YAl3N4 (yttrium aluminum nitride) [Cmmm] ((001) plane strained biaxially by -1.5%) was studied in MACE-MPA-0+D3(BJ) (machine-learned potential), where its energy relative to the unstrained structure equals 7.672 meV atom⁻¹ and its direction-averaged in-plane stress σip (positive for tension) equals -8.512 GPa.

Mo5CrN6 [C2/m] was studied in PBEsol, where its unit-cell parameter a equals 14.60 Å, its b lattice parameter equals 2.812 Å, its cell length c equals 5.559 Å, its mass density equals 8.962 g cm⁻³, its average nearest-neighbor distance equals 2.107 Å and its conventional unit cell angle β equals 90.00 °.

Sn2GeSi3N8 [Pm] ((001) plane strained biaxially by -3%) was studied in PBEsol, where its electron band mass equals 0.34 m_e.

Sr2InTaO6 (strontium indium tantalum oxide) [P4/mmm] was studied in HSE06, where its calculated energy gap equals 1.91 eV. In the lab, Sr2InTaO6 (P21/c) shows a band gap of 3.84 eV (powder, diffuse reflectance).

Sn3SiGe4 [P-43m] (+1.6% biaxial strain in the (001) plane) was studied in GFN1-xTB (tight binding), where its energy relative to the unstrained structure equals 3.352 meV atom⁻¹ and its direction-averaged in-plane stress σip (positive for tension) equals 1.218 GPa.

GeBi2Te4 [R-3m] (under 3 GPa pressure) was studied in GFN1-xTB (tight binding), where its volume per atom equals 27.1 A^3/atom. Experimentally, GeBi2Te4 (R-3m) at ambient pressure has a volume of 29.61 Å³/atom (diffraction).

ZrTa2N3 [C2/m] (at 2.5 GPa) was studied in PBE, where its volume per atom equals 11.1 A^3/atom.

Within PET-MAD-S 1.6 (machine-learned potential), dicesium trisulfide [Cmc21] is found to have a heat of formation of -1.03 eV per atom.

Within PBE, a 2D sheet of SnZrSe3Te is found to have an electronic density of states near the Fermi level (within about 0.2 eV) of 0.171 states/eV per atom.

Within PBE, AlIn2N2As [Pm] is found to have a calculated energy gap of 0.00 eV.

the Cd-Cu compound CdCu2 [I4/mmm] was studied in vdW-DF-C09, where its calculated energy gap equals 0.00 eV.

Within optB88-vdW, AlGa2P2As [P3m1] (under 2 GPa pressure) is found to have a calculated Eg (direct) of 1.555 eV.

Within PBE, Ge3Si3N8 [Pm] ((100) plane strained biaxially by -2.4%) is found to have a longest center-to-vertex distance in the Si coordination polyhedron of 1.761 Å and a (100) out-of-plane strain of 1.922 %.

Sr3RhCrO6 (strontium rhodium chromium oxide) [R-3c] was studied in PBE+U, where its calculated k-mesh bandgap (can be wider than the actual bandgap, values under 0.1 eV given as 0) equals 1.85 eV.

Nb6AlSb [Pm-3] (+1% uniaxial strain along [111]) was studied in PET-MAD-S 1.6 (machine-learned potential), where its volume per atom equals 18.2 A^3/atom.

Within PBE, ZrMoN2 (zirconium molybdenum nitride) [P-6m2] ((0001) plane strained biaxially by -1.5%) is found to have an electronic density of states near the Fermi level (within about 0.2 eV) of 0.238 states/eV per atom, an energy relative to the unstrained structure of 9.178 meV atom⁻¹ and a direction-averaged in-plane stress σip (positive for tension) of -8.868 GPa.